Computed values

At the SevenNet-0 (machine-learned potential) level, BaCu4Se3 (Cmcm) shows a min. optical phonon freq. at Γ (imag. as negative) of 39.15 1/cm.
At the DFT (PBEsol) level, NbFe6Ir (P4/mmm) (remark: doubtful) shows a MAE (positive for easy axis) of -0.403 meV atom⁻¹ and a Ku of -5.273 MJ/m³.
According to DFT-LDA, wurtzite-derived β-copper gallium oxide (-1.6% uniaxial strain along [001]) (remark: doubtful: the gap is so narrow that the bands may be crossed or inverted) has a theoretical direct band gap of 0.151 eV. In experiments on unstrained CuGaO2 (Pna21), the band gap is 1.47 eV (powder, diffuse reflectance absorption edge).
According to MACE-MPA-0 (machine-learned potential), ZrPd2CoSi4 (Pm) (remark: doubtful: it relaxed to a cell whose proportions differ from the given one's by over 8%) has an average volume per atom of 15 Å^3/atom.